## Pb2NiAsO6 (No. 139)
PBE+U results
maximum atom-resolved spin moment: 1.800 μB

## RbAsF4 (C2)
GGA-PBEsol results
θD from the mean sound velocity: 150.3 K

## BeZrIrAl (No. 215)
r2SCAN-L results
remark: doubtful: it includes the strain energy of another functional's geometry
heat of formation: -0.5 eV atom⁻¹

## CsCl-type PuSe
GGA-PBEsol results
θD from the mean sound velocity: 229.0 K

## Ti2NbCu12 (I4/m), at 15 GPa
r²SCAN results
volumetric strain: -7.387 %

## Li3In2 (No. 166), biaxially strained by -0.5% in the (0001) plane
GGA-PBEsol results
density of states within about 0.2 eV of the Fermi energy: 0.205 states/eV per atom
E_strain: 0.449 meV atom⁻¹
mean in-plane stress σ∥ (positive = tensile): -0.532 GPa

## BaCu2O2 (No. 141)
HSE results
calculated Eg (direct): 2.686 eV

## MgBe3Se4 (No. 215)
TASK results
mh* (harmonic average over directions): 0.499 m_0

## VMnFeGa (No. 216), uniaxial strain ε = +1.2% along [111]
MS-B86bl results
remark: doubtful
total magnetic moment per atom: 0.2 μ_B/atom
experiment: unstrained VMnFeGa (alloy, disordered L2_1-type Heusler, Fe/Mn mixed 50:50, Fm-3m): saturation moment per atom 0.23 μB (5 K, isothermal magnetization)

## MgScSi6 (No. 123), using the MgScGa6 cell parameters
PET-OMat-S (machine-learned potential) results
bulk modulus B0: 44 GPa

## ordered LuSe0.8S0.2 (No. 139), biaxially strained by -1% in the (001) plane
GGA-PBEsol results
remark: doubtful
E_strain: 2.812 meV atom⁻¹

## RhCu7 (No. 225), biaxially strained by -2% in the (001) plane
r²SCAN results
density of states within about 0.2 eV of the Fermi energy: 0.416 states/eV per atom
E_strain: 4.775 meV atom⁻¹
mean in-plane stress σ∥ (positive = tensile): -3.514 GPa

## SiPH6F (No. 160)
PET-OMat-S+D3(BJ) (machine-learned potential) results
atomic volume: 14 A^3/atom

## Sc2Ir3Pb2 (No. 160)
GGA-PBEsol results
atomic volume: 19 A^3/atom

## Ta2Ni12Si7 (No. 147)
r2SCAN+rVV10 results
density of states within about 0.4 eV of the Fermi energy: 0.547 states/eV per atom

## C4H16Cl6N2Pt (No. 71), uniaxial strain ε = -0.8% along [100]
mBEEF results
remark: doubtful
CBM effective mass: 1.67 m_0